| crystal | space group | case | method | remark | result | experiment |
|---|---|---|---|---|---|---|
| B2 PdCu | - | - | DFT (PBE) | - | Drude plasma energy (mean over directions) 5.678 eV; resistivity times mean free path, ρλ (mean over directions) 9.792 10⁻¹⁶ Ω m² | - |
| HfMoS5 | Pmn21 | on the lattice of TiMoS5 | DFT (PBEsol) | - | density of states within about 0.4 eV of the Fermi level 0.460 states/eV per atom | - |
| GaAl2N3 | P3m1 | +2% biaxial strain in the (0001) plane | PBE+D3(BJ) | - | volume 11 Å³/atom | - |
| In₄ZnMgO₈ | F4̄3m | - | MACE-MPA-0 (machine-learned potential) | - | energy of formation -1.8 eV/atom | - |
| AlInPt | F4̄3m | (001) plane strained biaxially by +1.2% | DFT-LDA | - | volume 19 Å³/atom | - |
| tetragonal Mo₂N | - | (001) plane strained biaxially by +1% | MACE-MPA-0 (machine-learned potential) | - | volume 12 Å³/atom | unstrained Mo2N (I41/amd): volume 11.76 Å³/atom (diffraction) |
| CrF₃ | R3̄c | (0001) plane strained biaxially by +3.6% | SevenNet-l3i5 (machine-learned potential) | - | energy relative to the unstrained cell 4.025 meV/atom; mean in-plane stress, positive in tension 1.467 GPa | - |
| ScLaS₃ | P3m1 | - | SevenNet-l3i5 (machine-learned potential) | doubtful: it relaxed to a cell whose proportions differ from the given one's by over 8% | energy of formation -1.9 eV/atom | - |
| NbTe₂ | P6₃/mmc | - | PBE+D3(BJ) | without LO-TO splitting | top optical phonon 265 cm-1 | NbTe2 (monoclinic distorted 1T, C2/m): highest zone-centre phonon 254.1 cm⁻¹ (Raman spectroscopy) |
| WMoS3Te | P3m1 | +0.8% biaxial strain in the (0001) plane | PBE+D3(BJ) | - | computed smallest direct gap 1.234 eV | - |
| Li₃AgH₈N₄ | I4̄ | - | revPBE | - | mean electron mass 0.53 m_e | - |
| SrPbAsI | Pmm2 | at 1 GPa | DFT (PBEsol) | - | lattice constant a 4.249 Å; lattice constant b 5.013 Å; lattice constant c 7.990 Å; density 4.846 g/cm³; mean distance to the nearest neighbour 2.902 Å; shortest distance from I to its first shell of neighbours 3.149 Å | - |
| WTiMo2Te8 | Pmm2 | - | rev-vdW-DF2 | - | volume 26 Å³/atom | - |
| Ni₃Pt₃Fe₂ | Pmm2 | (001) plane strained biaxially by +1.6% | DFT (PBE) | - | density of states within about 0.2 eV of the Fermi level 0.824 states/eV per atom; spin polarisation near the Fermi level -55.67 %; largest spin moment on one atom 3.059 μB; energy relative to the unstrained cell 6.379 meV/atom; mean in-plane stress, positive in tension 4.958 GPa | - |
| β-HgS | F-43m | - | MACE-MPA-0 (machine-learned potential) | - | bulk modulus 48 GPa | HgS (phase not stated): bulk modulus 68.6 GPa |
| TaYN₂F₂ | P4̄m2 | - | rSCAN | doubtful | hole mass (harmonic mean over directions) 4.342 m_e | - |
| Ni₆CoMn | P4/mmm | - | DFT (PBEsol) | - | net moment 1.1 μB/atom | - |
| spinel Hf₃N₄ | - | - | SevenNet-l3i5+D3(BJ) (machine-learned potential) | - | volume 13 Å³/atom | Hf3N4 (I-43d): volume 10.75 Å³/atom (diffraction) |
| PbMoSe4 | P3m1 | - | DFT-LDA | - | volume 22 Å³/atom | - |
| NbWTe4 | - | sheet | rev-vdW-DF2 | - | density of states within about 0.2 eV of the Fermi level 0.666 states/eV per atom | - |
| Ga₂Zn₂Ca | P4/nmm | - | DFT (PBEsol) | - | energy of formation -0.4 eV/atom | - |
| MoZrSe₃Te | P3m1 | - | optB88-vdW | - | density of states within about 0.2 eV of the Fermi level 0.398 states/eV per atom | - |
| α-cristobalite SiO₂ | - | -1% axial strain in the [001] direction | Vashishta (force field) | - | lowest optical phonon at the zone centre (negative if imaginary) 53.30 cm⁻¹ | - |
| Ge3Si3N8 | Imm2 | -0.75% biaxial strain in the (001) plane | DFT (PBEsol) | - | computed band gap 2.1 eV | - |
| MnCoPtNi5 | Pmmm | -0.5% biaxial strain in the (001) plane | PET-OMat-S (machine-learned potential) | - | energy relative to the unstrained cell 0.652 meV/atom; mean in-plane stress, positive in tension -1.773 GPa | - |
| W₂Ta₂S₄Te₃Se | - | sheet | r2SCAN meta-GGA | doubtful: it includes the strain energy of another functional's geometry | energy of formation -0.6 eV/atom | - |
| PdPtSe₂S₂ | P2₁/c | (001) plane strained biaxially by -0.8% | DFT (PBE) | doubtful: it relaxed to a cell whose proportions differ from the given one's by over 8% | volume 23 Å³/atom | - |
| Sr₆CGeO₂ | Imm2 | - | DFT (PBEsol) | - | energy of formation -1.1 eV/atom | - |
| Al₆WTi | C2/m | +3% [010] uniaxial strain, lateral dimensions fixed | r2SCAN meta-GGA | - | density of states within about 0.2 eV of the Fermi level 0.232 states/eV per atom; energy relative to the unstrained cell 9.985 meV/atom; uniaxial stress, positive in tension 6.957 GPa | - |
| NbTaO₅ | P2/m | (001) plane strained biaxially by -2.4% | DFT (PBEsol) | - | computed band gap 2.8 eV | - |
| Ni2GeSi | Pmc21 | -1% biaxial strain in the (100) plane | DFT (PBE) | - | volume 13 Å³/atom | - |
| AlGaO₃ | Cm | (100) plane strained biaxially by +1.5% | MACE-MPA-0 (machine-learned potential) | - | volume 10 Å³/atom | - |